First-principles data

| crystal | space group | case | theory | remark | result | expt. |
|---|---|---|---|---|---|---|
| KCo2Se2 | I4/mmm | - | hybrid DFT (HSE06) | doubtful: it relaxed to a cell whose proportions differ from the given one's by over 8% | density of states within about 0.4 eV of the Fermi level 0.146 states/eV per atom; spin polarisation near the Fermi level -99.86 %; largest spin moment on one atom 2.350 μB | ordered moment = 0.6 μB (for Co, give or take 0.1, at 3.5 K, by neutron diffraction, on a powder) |
| tetragonal Cd4Pt2Ba | P4_2/mnm, #136 | Ag_Cd defect, 1 in 16 | DFT (r2SCAN) | - | density of states within about 0.4 eV of the Fermi level 0.331 states/eV per atom | - |
| tetragonal Ni2Pt2Co | I4mm, #107 | neutral Co_Ni defect (next to 4 Co, 4 Ni and 4 Pt), 25-atom cell, from the pure elements | DFT (r2SCAN) | - | defect formation energy -0.21 eV | - |
| Zn2CdHgTe3Se | Cm | - | hybrid DFT (HSE06) | - | mean distance from Se to its 4 nearest neighbours 2.598 Å; mean distance from Te to its 4 nearest neighbours 2.746 Å | - |
| orthorhombic Co6TiTa | Pmm2, #25 | - | PBEsol+DMFT | - | largest lasting moment of a d shell in the paramagnet 0.544 μB; largest instantaneous moment of a d shell 1.611 μB; mass enhancement of the quasiparticles 1.775 | - |
| layered perovskite MoSr2O4 | - | - | DFT (r2SCAN) | - | density of states within about 0.4 eV of the Fermi level 0.355 states/eV per atom | - |
| ZnAl2SnO6 | R3 | neutral O vacancy (site 1 of 2), 40-atom cell, from the pure elements | DFT-PBEsol | - | defect formation energy 5.33 eV | - |
| monoclinic ZnTlCl3 | Cc, #9 | neutral V_Cl defect (site 3 of 3), 30-atom cell | hybrid DFT (HSE06) | - | calculated widest gap near the Fermi level 1.911 eV; calculated gap between filled and empty levels 1.721 eV; net spin moment of the cell 1 μB; largest spin moment on one atom 0.114 μB | - |